PET-OMat-S (machine-learned potential) run on Sn2ZnIn2Mg (Ibam, No. 72) finished: lowest optical phonon at the zone centre (negative if imaginary) = 17.80 cm⁻¹
DFT-PBEsol run on Zn4AuCuPt2La2 (P-4m2, No. 115), under uniaxial strain of +2.25% in the [110] direction finished: calculated band gap = 0.00 eV
DFT (r2SCAN) run on Fe (iron) (Fm-3m, No. 225) finished: density of states within about 0.2 eV of the Fermi level = 0.815 states/eV per atom, mean Fermi velocity = 4.369 10⁵ m/s, spin polarisation near the Fermi level = -68.03 %
EAM (force field) run on Al5Pt2Ta (I4/mmm, No. 139) (remark: doubtful: it relaxed to a cell whose proportions differ from the given one's by over 8%) finished: volume = 15.9 Å³/atom
MACE-MPA-0 (machine-learned potential) run on Sn4CaSr (P2/m, No. 10) (remark: without LO-TO splitting) finished: highest zone-center phonon = 151 cm-1
DFT-PBEsol run on Cr3C2 (chrome carbide) (Pnma, No. 62) finished: volume = 8.5 Å³/atom [measured: volume 9.02 Å³/atom (diffraction)]
MACE-MPA-0 (machine-learned potential) run on IrPd5Ni6 (Pmm2) finished: lowest optical phonon at the zone centre (negative if imaginary) = 39.05 cm⁻¹
MACE-MPA-0 (machine-learned potential) run on Ga5In3P5As3 (Pmm2, No. 25) finished: formation energy = -0.32 eV/atom
optB88-vdW run on PtMo2S6 (C2/m, No. 12), under 6 GPa pressure finished: density of states within about 0.2 eV of the Fermi level = 0.301 states/eV per atom
SCAN+rVV10 run on ZrB12 (zirconium dodecaboride) (Fm-3m, No. 225) finished: volume = 7.7 Å³/atom [measured: volume 7.82 Å³/atom (293 K, diffraction)]
DFT-PBEsol run on AgPt4Ca2Sb3 (P-4m2, No. 115) finished: formation energy = -0.63 eV/atom
DFT (LDA) run on Cu2AuGeTe4 (I-42m, No. 121), (001) in-plane biaxial strain of +1% finished: density of states within about 0.2 eV of the Fermi level = 0.488 states/eV per atom
DFT-PBEsol run on Hg3GeS2Se2 (Cmmm, No. 65) finished: bulk modulus = 75 GPa
MS1 run on NbTaSr2N2O4 (P4cc, No. 103) (remark: doubtful: it includes the strain energy of another functional's geometry) finished: energy relative to the I4 order = -0.908 meV/atom
DFT-PBEsol run on GaAl2Zn3Au3Ti3 (P-1, No. 2), P-1 ordered phase, 56% dissimilar pairs finished: formation energy = -0.41 eV/atom
DFT (LDA) run on RuCoFeGe (P3m1, No. 156), P3m1 ordered phase, 67% dissimilar pairs finished: magnetic moment = 1.10 μB/atom [measured: RuCoFeGe (F-43m): saturation moment per atom 1.25 μB (5 K, isothermal magnetisation)]
LAK run on KBiSe2 (P4/mbm) finished: formation energy = -0.54 eV/atom
DFT-PBEsol run on Co3Ni2Ge (P-3m1, No. 164) finished: density of states within about 0.2 eV of the Fermi level = 1.439 states/eV per atom, spin polarisation near the Fermi level = -62.22 %, largest spin moment on one atom = 1.260 μB, magnetocrystalline anisotropy (positive for an easy axis) = -0.134 meV/atom, magnetocrystalline anisotropy per volume (positive for an easy axis) = -1.999 MJ/m³, orbital moment of the most magnetic element = 0.031 μB
r²SCAN+rVV10 run on Ag5Pt3 (Cmmm, No. 65) (remark: doubtful: it includes the strain energy of another functional's geometry) finished: energy relative to the R-3m structure = 47.82 meV/atom
DFT (r2SCAN) run on PdFeCo2 (P4/nmm, No. 129) finished: magnetic moment = 1.75 μB/atom
DFT (r2SCAN) run on UAsSe (P4/nmm, No. 129) finished: volume = 23.1 Å³/atom [measured: volume 22.11 Å³/atom (diffraction)]
WC run on Co4SnGe (Pmc21) finished: magnetic moment = 0.42 μB/atom
SOGGA run on AuNi6Ag (P4/mmm, No. 123) finished: density of states within about 0.2 eV of the Fermi level = 1.568 states/eV per atom, spin polarisation near the Fermi level = -74.01 %, largest spin moment on one atom = 0.519 μB
DFT (LDA) run on As4GeS8 (F-43m), at 1.5 GPa finished: volume = 21.2 Å³/atom
rev-vdW-DF2 run on PdTe6Br2 (P-1, No. 2) finished: volume = 30.1 Å³/atom
DFT-PBEsol run on PbRuSr2O6 (P4/mmm, No. 123) finished: volume = 13.8 Å³/atom
DFT (r2SCAN) run on Sc2C (P-3m1), -1.5% biaxial strain in the (0001) plane finished: density of states within about 0.2 eV of the Fermi level = 0.731 states/eV per atom, mean Fermi velocity = 2.255 10⁵ m/s, energy relative to the unstrained cell = 6.515 meV/atom, mean in-plane stress, positive in tension = -4.022 GPa
BLYP+U+SOC run on LaMg2Eu (Fm-3m, No. 225) finished: density of states within about 0.2 eV of the Fermi level = 1.027 states/eV per atom, largest spin moment on one atom = 6.756 μB, largest orbital moment on one atom, in size = 0.029 μB
r²SCAN+D3(BJ) run on C9H6FeO8 (P-1, No. 2), under 1.5 GPa pressure (remark: doubtful) finished: lattice constant b = 8.623 Å, change in volume = -9.761 %
hybrid DFT (HSE06) run on SrCdF4 (Cmcm), on the lattice of SrCaF4 finished: calculated band gap = 5.59 eV
hybrid DFT (HSE06) run on SnGe (Pmma, No. 51) finished: density of states within about 0.4 eV of the Fermi level = 0.054 states/eV per atom
DD-r²SCANH run on AgRbSiCl6 (P312, No. 149), under 2 GPa pressure finished: calculated smallest direct gap = 6.091 eV, median energy of the optical transitions = 13.23 eV